Crystal & Space group & Case & Method & Remark & Result & measured \\
\hline
Ti4CSb2(001) & No. 139 & 14.0-Å-thick slab & PET-OMAD-S (machine-learned potential) & - & surface energy 0.5 J/m² & - \\
HfGaCr3Se8 & No. 160 & neutral Vac_{Se} defect (next to 3 Cr), 26-site supercell & r2SCAN & doubtful: the moment doesn't fit the electron count, so bands are partly filled on this k-mesh & net spin moment of the cell 19.86 μB; largest spin moment on one atom 3.427 μB & - \\
lithium magnesium nitride & No. 216 & Cd_{Li} defect, on 1 of 16 sublattice sites & HSE06 & - & calculated widest gap near the Fermi level 2.905 eV; calculated gap between filled and empty levels 0.000 eV & undoped LiMgN (alloy, Fm-3m): band gap = 3.2 eV (photoacoustic spectroscopy) \\
Co2La2Mg(100) & No. 127 & 10.9-Å-thick slab & HSE06 & - & work function 2.1 eV & - \\